[r²SCAN] Ga1 Rh1 Ti1 (space group P6_3/mmc): largest atom-resolved magnetic moment = 0.51 μ_B, spontaneous magnetization = 0.00 T, absolute spin polarisation at the Fermi level = 0.0 %, min(E_non-FM) − E_FM = -42 meV per magnetic atom
[r²SCAN] Hf1 Pd1 Si1 (space group Pnma): density ρ = 10.81 g/cm³, energy relative to competing phases = -82 meV atom⁻¹, atomisation energy per atom = 6.02 eV/atom, DOS at the Fermi level = 0.06 per eV per atom
[r²SCAN+U] O10 Sc2 V7 (space group P-1): formation enthalpy = -2.57 eV/atom
[HSE06] monoclinic Ba2BiTaO6: total magnetic moment per atom = 0.00 μB/atom
[HSE06] B1 F1 O1 (space group Pmn2_1): calculated smallest direct gap = 11.15 eV
[HSE06] C2 K2 O5 (space group C2): calculated smallest direct gap = 6.87 eV
[r²SCAN] layered LiVO2 (space group R-3m): formation enthalpy = -2.55 eV/atom
[HSE06] Lu2 O6 Zn1 Zr1 (space group P2_1/c): volume per atom = 12.2 Å3/atom
[PBE] Be5 N2 O2 (space group P6_3/mmc): formation enthalpy = -1.75 eV/atom
[r²SCAN] Mg4AsPN6 (space group Cm): density ρ = 3.49 g/cm³, atomisation energy per atom = 4.37 eV/atom
[PBE] MnFeCo2 (space group Fm-3m), transition: Curie: ΔE (magnetically ordered → spin-disordered) = 214 meV per spin, local magnetic moment size in the magnetically disordered state relative to the ordered state = 78 %, pressure change on spin disordering = -3.3 GPa
[r²SCAN] Al3 In2 Li5 S10 (space group C2): total magnetic moment per atom = 0.00 μB/atom
[PBE] Cu1 Gd2 O5 Rb1 (space group P4/mbm): largest atom-resolved magnetic moment = 6.79 μ_B, spontaneous magnetization = 0.00 T, min(E_non-FM) − E_FM = -3.8 meV per magnetic atom
[r²SCAN] SrMnIrO6 (space group Pna21): formation enthalpy = -1.75 eV/atom
[r²SCAN] N6 Re1 Ta1 Y2 (space group Pmn2_1): total magnetic moment per atom = 0.00 μB/atom
[r²SCAN] Cl1 Gd1 O3 Se1 (space group Pnma): formation enthalpy = -2.18 eV/atom
[HSEsol] Lu1 Se2 Tl1 (space group R-3m): calculated band gap E_g = 1.37 eV
[r²SCAN] Na3BO3 (space group P21/m): volume per atom = 12.8 Å3/atom; vs lab value: Na3BO3 (P21/c): volume 12.18 Å³/atom (diffraction)
[r²SCAN] CsBe2(BO3)F2 (space group R32): volume per atom = 13.6 Å3/atom; vs lab value: volume 13.58 Å³/atom (293 K, diffraction)
[r²SCAN+rVV10] Cl5 Cs1 Ir1 (space group P2/c): formation enthalpy = -1.20 eV/atom
[r²SCAN] Au2 Lu2 Mn1 (space group P4/mbm): formation enthalpy = -0.65 eV/atom
[r²SCAN+rVV10] Rb2CdP2O7 (space group P21/c): total magnetic moment per atom = 0.00 μB/atom
[PBE+U linear response, mean field] cubic perovskite MgCoH3, transition: Néel: mean-field Néel temperature T_N from linear-response theory = 1077 K
[r²SCAN] TaNbCo4In2 (space group R-3m): total magnetic moment per atom = 0.50 μB/atom
[HSE06] I1 O1 Ti1 (space group Pmmn): calculated smallest direct gap = 1.81 eV
[r²SCAN+U] Ag1 F6 Fe1 Rb2 (space group Fm-3m): formation enthalpy = -2.58 eV/atom
[PBE] Fe1 La1 Si1 (space group P4/nmm): volume per atom = 20.1 Å3/atom
[r²SCAN+U] Fe1 O4 Os1 (space group Pnc2): spontaneous weak-ferromagnetic magnetisation μ_0M = 19.8 mT
[PBE] F1 S1 Tb1 (space group P4/nmm): density ρ = 6.99 g/cm³, energy relative to competing phases = -10 meV atom⁻¹; vs lab value: density 7.04 g/cm³ (tetragonal PbFCl type, X-ray density)
[r²SCAN] Hf1 Mo1 Sb4 (space group Cm): volume per atom = 23.1 Å3/atom
[r²SCAN+U] Al1 Co1 F6 Na1 (space group R3): largest atom-resolved magnetic moment = 2.66 μ_B, spontaneous magnetization = 0.00 T, min(E_non-FM) − E_FM = -1 meV per magnetic atom
[PBE] H3Si2BO4 (space group I41): volume per atom = 28.3 Å3/atom